Simulation summary

## Ga$_2$InSb$_3$(010) surface [C222$_1$, orthorhombic], thickness t = 9.4 Å
DFT-PBEsol results
calculated bandgap energy: 0.00 eV

## Zn2GaNO2 [Cmc21], Cd substituting for Ga, 1 in 6
PBEsol+SOC results
total spin magnetic moment of the cell: 0.997 Bohr magnetons
largest atomic spin magnetic moment: 0.220 Bohr magnetons
largest absolute orbital contribution to an atom's magnetic moment: 0.006 Bohr magnetons

## GeS [P3m1, trigonal], freestanding sheet, 1-layer slab
r2SCAN+rVV10 results
cleavage energy E$_{cl}$: 0.26 J/m²

## AlFe$_2$Si [Pm$\bar{3}$m, cubic], neutral Si-site vacancy (VSi) (site 1 of 2), 32 atoms per supercell, pure elements as reference
DFT-PBEsol results
formation energy: 3.25 eV

## SnAuLa [F$\bar{4}$3m, cubic]
r2SCAN+D3(BJ) results
mean atomic volume: 27.7 Å^3/atom

## Zr$_2$Hf$_3$SSe$_9$ [P3m1, trigonal], neutral antisite Hf on the Zr sublattice (HfZr) (site 2 of 2), calculated in a cell of 45 atoms
rVV10 results
calculated maximum gap around the Fermi energy: 0.370 eV
calculated HOMO-LUMO energy gap ΔE$_{HL}$: 0.370 eV

## Cu$_4$Au(010) surface [Immm, orthorhombic], thickness t = 5.3 Å
DFT (LDA) results
average DOS within approximately ±0.2 eV of the Fermi level: 0.297 states/eV per atom

## Lu5Si3 [P63/mcm]
DFT (r2SCAN) results
a-axis lattice constant: 8.187 angstrom
cell length c: 6.130 angstrom
expt.: a = 8.2, c = 6.142 Å (diffraction)

## Pt$_3$Rh$_5$(110) surface [P4/mmm, tetragonal], thickness t = 9.6 Å
HSEsol results
remark: doubtful
average DOS within approximately ±0.2 eV of the Fermi level: 1.085 states/eV per atom

## IrNb$_3$ [Pm$\bar{3}$n, cubic], Cd-for-Nb substitution (CdNb), substituted fraction x = 1/24
DFT-PBEsol results
average DOS within approximately ±0.4 eV of the Fermi level: 0.735 states/eV per atom

## CdAuRbS$_2$ [Pcca, orthorhombic], neutral S-site vacancy (VS), 40 atoms per supercell, pure elements as reference
hybrid DFT (HSE06) results
formation energy: 2.18 eV

## ZnCd$_2$MgS$_4$ [R3m, rhombohedral]
SevenNet-l3i5+D3(BJ) (machine-learned potential) results
C$_{44}$: 13.25 GPa
polycrystalline Poisson's ratio ν (Hill average): 0.381
longitudinal wave velocity of the polycrystalline aggregate: 4.580 km s⁻¹
speed of sound (shear waves, polycrystal): 2.007 km s⁻¹
θ$_D$ from elastic constants: 237.4 K

## RuHfPb$_2$O$_6$(100) surface [I4/m, tetragonal], thickness t = 11.3 Å
DFT (r2SCAN) results
ionization potential (IP): 4.58 eV

## AlZr$_2$N(11$\bar{2}$0) surface [R$\bar{3}$m, rhombohedral], thickness t = 9.6 Å
PET-OMAD-S (machine-learned potential) results
surface formation energy: 2.00 J/m²

## Fe2O3 [R-3c]
hybrid DFT (HSE06) results
remark: doubtful: the run may have ended in a false, metastable or unconverged electronic or spin state
total magnetic moment per atom: 0.40 μB per atom
expt.: saturation moment per atom = 0.002 μB (α (hematite), in a saturating field, along perpendicular to [111], weak ferromagnetic moment of canted antiferromagnet)

## CuRh$_2$Zr [P4/mmm, tetragonal], neutral Rh-site vacancy (VRh), 32 atoms per supercell, pure elements as reference
DFT (r2SCAN) results
formation energy: 1.77 eV

## B5N4P [I-4m2], C substituting for N (site 2 of 2), 12.5% C
DFT (r2SCAN) results
a-axis lattice constant: 2.665 angstrom
cell length c: 19.61 angstrom
⟨d$_{NN}$⟩ (dopant site, 4-fold coordination): 1.587 angstrom
change in average atomic volume: 0.730 %

## SnIn$_2$Au$_4$Sb [Pmm2, orthorhombic]
BLYP results
formation enthalpy: -0.16 eV atom⁻¹

## Al$_2$Ag$_3$NiCu$_2$ [Pm, monoclinic]
r2SCAN+rVV10 results
average DOS within approximately ±0.4 eV of the Fermi level: 0.349 states/eV per atom

## tetragonal TaAgO$_3$(101) surface, thickness t = 6.4 Å
DFT-PBEsol results
CBM depth below vacuum: 4.26 eV

## Ga$_2$ZnSr(001) surface [Cmcm, orthorhombic], thickness t = 6.7 Å
hybrid DFT (HSE06) results
calculated bandgap energy: 0.00 eV

## Zn$_3$Mg$_3$S$_4$Te$_2$ [P3m1, trigonal], Se-for-S substitution (SeS) (site 2 of 4), substituted fraction x = 1/12
DFT (r2SCAN) results
calculated maximum gap around the Fermi energy: 0.718 eV
calculated HOMO-LUMO energy gap ΔE$_{HL}$: 0.718 eV

## SnGe$_{11}$ [Pmm2, orthorhombic], neutral interstitial Li ($\mathrm{Li_{i}}$), calculated in a cell of 24 atoms
GFN1-xTB (tight binding) results
average DOS within approximately ±0.4 eV of the Fermi level: 0.202 states/eV per atom

## K$_2$S$_2$O$_5$(010) surface [P2$_1$/m, monoclinic], thickness t = 6.1 Å
hybrid DFT (HSE06) results
ionization potential (IP): 6.32 eV

## Al$_4$Ga$_3$MgBa$_2$ [P$\bar{4}$m2, tetragonal]
DFT-PBEsol results
average DOS within approximately ±0.4 eV of the Fermi level: 0.291 states/eV per atom

## SrLaGaO4 [I4mm], (100) surface, 7.7 Å film
DFT-PBEsol results
surface formation energy: 1.06 J/m²

## alpha-WB [I4$_1$/amd, tetragonal]
DFT (r2SCAN) results
calculated bandgap energy: 0.00 eV
expt.: band gap = 0 eV (a metal, no gap)

## AgY$_2$Ge$_2$ [P4/mbm, tetragonal], Al-for-Ge substitution (AlGe), substituted fraction x = 1/12
SG4 results
average DOS within approximately ±0.4 eV of the Fermi level: 0.498 states/eV per atom

## Al$_3$ZnNi$_4$(110) surface [P4/mmm, tetragonal], thickness t = 10.1 Å
hybrid DFT (HSE06) results
remark: doubtful: it includes the strain energy of another functional's geometry
surface formation energy: 1.72 J/m²

## Ga$_4$AgIr$_3$Sr$_2$ [C222, orthorhombic], Al-for-Ga substitution (AlGa) (site 3 of 3), substituted fraction x = 1/12
DFT (r2SCAN) results
average DOS within approximately ±0.4 eV of the Fermi level: 0.442 states/eV per atom

## GaIn$_2$Te$_2$Se [C2, monoclinic], S-for-Se substitution (SSe), substituted fraction x = 1/5
BEEF-vdW results
average DOS within approximately ±0.4 eV of the Fermi level: 0.426 states/eV per atom

## SrCaAuN [P21/m], Mg substituting for Ca, 1 in 8
BEEF-vdW results
calculated HOMO-LUMO energy gap ΔE$_{HL}$: 0.000 eV